DFT results

Task: estimate the HSE06 result for HfZrTi$_{2}$Se$_{8}$ [P422].
Answer: calculated lowest direct bandgap 0.531 eV

Q: What does PBEsol give for Ta2WC3 [C2/m] (+2.4% uniaxial strain along [010], other dimensions held)?
A: The mean NN distance is 2.196 Å, the distance from tantalum to the closest atom in its first coordination shell is 2.194 Å and the maximum first-shell bond length around tantalum is 2.243 Å.

Task: estimate the PBE result for wurtzite GaN.
Answer: calculated lowest direct bandgap 1.740 eV
As measured, GaN (P63mc) has a band gap of 3.4 eV (hexagonal).

Task: estimate the AM05 result for CdZn5O6 [P3m1] (on the lattice of MgZn5O6).
Answer: calculated lowest direct bandgap 0.249 eV

Task: estimate the r²SCAN result for Sr$_{2}$ZrSnO$_{6}$ [I4/m] ((001) in-plane biaxial strain of +0.75%).
Answer: average volume per atom 13.8 Å³/atom

Task: estimate the HSE06@PBE result for C [Fd-3m].
Answer: calculated band gap 5.28 eV
Measurements on C (Fd-3m) find a band gap of 5.45 eV (diamond).

Q: What does PBE give for LuBi2FeO6 [R3]?
A: The net magnetic moment μ is 0.50 μB per atom.

Task: estimate the SevenNet-l3i5 (machine-learned potential) result for Sc6RhTe2 [P-62m].
Answer: average volume per atom 22.2 Å³/atom
In experiments on Sc6RhTe2 (P-62m), the volume is 22.00 Å³/atom (diffraction).